Computed values

IrNiGeSi (Pmc21) by SevenNet-0 (machine-learned potential) (remark: doubtful: it relaxed to a cell whose proportions differ from the given one's by over 8%) -> V/N 13.8 Å^3/atom
Ba2MgCd3Ge4 (C222, #21), (001) in-plane biaxial strain of +1% by HSE06 -> V/N 25.3 Å^3/atom
Hf3Ru2Ga (P4/mmm) by r2SCAN+D3(BJ) -> V/N 17.1 Å^3/atom
Ca3Cd2As4 (C2/m, #12) by r2SCAN -> V/N 24.2 Å^3/atom
MgCdPt2In2 (P-4m2, #115) by r2SCAN+rVV10+SOC -> V/N 21.1 Å^3/atom
MgCd2Zn2Te5 (R3m) by HSE06 -> V/N 32.5 Å^3/atom
Zr2InC (R3m, #160) by PBEsol -> V/N 17.9 Å^3/atom
NaLi3Be2Te4 (Cm, #8) by optPBE-vdW -> V/N 23.5 Å^3/atom
WAlO4 (C2/m), -1% biaxial strain in the (010) plane by PET-OMat-S+D3(BJ) (machine-learned potential) (remark: doubtful) -> V/N 10.3 Å^3/atom; vs experimental value: unstrained WAlO4 (C2/m): volume = 9.78 Å³/atom (diffraction)
Zr3GeO8 (I-42m), +1% biaxial strain in the (110) plane by r2SCAN -> V/N 11.1 Å^3/atom; vs experimental value: unstrained Zr3GeO8 (I-42m): volume = 10.91 Å³/atom (diffraction)
Al2STe2 (I41md, #109) by MACE-MPA-0 (machine-learned potential) -> V/N 34.5 Å^3/atom
CaSe (calcium monoselenide) (P63/mmc, #194) by MACE-MPA-0 (machine-learned potential) -> V/N 32.3 Å^3/atom
W2OF8 (C2/m, #12) by LDA -> V/N 13.7 Å^3/atom
TlPS2Se2 (P1, #1) by PET-MAD-S 1.6 (machine-learned potential) -> V/N 27.7 Å^3/atom
Ge2Se (Cmcm, #63), under an applied pressure of 2 GPa by LDA -> V/N 22.3 Å^3/atom
SrTl2P2 (C2/m, #12) by PET-MAD-S 1.6 (machine-learned potential) -> V/N 27.9 Å^3/atom
Y2SiS (I41/amd, #141) by LDA -> V/N 21.6 Å^3/atom
Pd2AgZn (P-1) by PBEsol -> V/N 14.7 Å^3/atom
Nb3Rh2Pt (P4/mmm, #123) by SevenNet-0 (machine-learned potential) -> V/N 16.3 Å^3/atom
ScPtAg (I4mm) by SCAN -> V/N 17.4 Å^3/atom
MgPt2Cd (I4/mmm, #139) by MACE-MPA-0 (machine-learned potential) -> V/N 16.8 Å^3/atom
tetragonal tungstic oxide (P4/ncc, #130) by PBEsol -> V/N 13.6 Å^3/atom; vs experimental value: volume = 13.74 Å³/atom (diffraction)
Ti3Pt4 (I4/mmm, #139) by r2SCAN -> V/N 15.9 Å^3/atom
InGa2As3 (Imm2, #44) by PBEsol -> V/N 24.4 Å^3/atom